PBE0 gives a neutral O vacancy defect (Vac_O) (site 3 of 4) in NbTaY2O8 (space group P2, No. 3) (24-atom supercell) a calculated widest band gap in the vicinity of the Fermi level of 3.264 eV and a calculated E_LUMO − E_HOMO of 2.424 eV.
DFT-LDA predicts that a (11-20) film of PdAu (about 8 Å thick ({110} on the underlying cubic axes), with Pt for the outermost Pd) has a calculated bandgap of 0.00 eV.
In the lab, GaS (P63/mmc) shows a band gap of 2.5 eV. r2SCAN meta-GGA gives β-GaS (space group P63/mmc, No. 194) a calculated bandgap of 1.83 eV.
DFT (PBEsol) predicts that a (110) thin film of Ta (thickness ≈ 9 Å, Mo substituted for the outermost Ta) has a work function of 4.47 eV.
DFT-LDA predicts that Zr2N2ClBr (space group R3m) has a me* of 0.87 m_0.
SevenNet-0 (machine-learned potential) gives the (010) surface of Pd2SiGe (space group Pmc21) (6.2 Å film) a surface energy σ of 1.24 J m⁻².
Experiment gives LiC (Immm) a = 3.656, b = 4.834, c = 5.442 Å (single crystal, powder X-ray diffraction, on the paper's own axes). DFT (PBEsol) predicts that LiC (space group Immm, No. 71) has an a of 3.573 Å, a cell length b of 4.808 Å and a c-axis lattice parameter of 5.306 Å.
DFT (PBE) gives C replacing N (C_N) (site 2 of 2) in β-Si3N4 (1 of 16 replaced) a substitutional energy of 3.35 eV.
AM05 predicts that the (110) surface of Mg4Ni3 (space group C2/m) (11.4 Å film) (remark: doubtful: it includes the strain energy of another functional's geometry) has a surface energy σ of 1.29 J m⁻².
DFT (PBE) predicts that AlTi3N (space group Pm-3m, No. 221) has an atomic volume of 14.1 Å^3/atom.
DFT (PBEsol) gives a neutral N vacancy defect (Vac_N) (site 2 of 8) in SnGe3Si2N8 (space group Pm, No. 6) (28-atom simulation cell, with respect to the elemental phases) a defect formation enthalpy ΔHf of 2.10 eV.
MACE-MPA-0 (machine-learned potential) predicts that the (001) surface plane of reidite (ZrSiO4) (space group I41/a, No. 88) (film thickness 5.3 Å) has a surface energy σ of 0.82 J m⁻².
PBE0@PBE gives Ge5Si (space group I-4m2, No. 119) a calculated bandgap of 1.24 eV.
PBE0@PBE predicts that ordered RbCl0.5Br0.5 (110) (space group P4/mmm, No. 123) (film thickness 11.6 Å) has an electron affinity χ of 0.94 eV.
DFT (PBE) predicts that ordered PtGe0.5Si0.5 (010) (space group Pmc21, No. 26) (film thickness 12.2 Å) has a work function of 4.62 eV.
PW91 predicts that ordered Na0.5Li0.5H (space group P4/mmm, No. 123) has a calculated bandgap of 3.77 eV.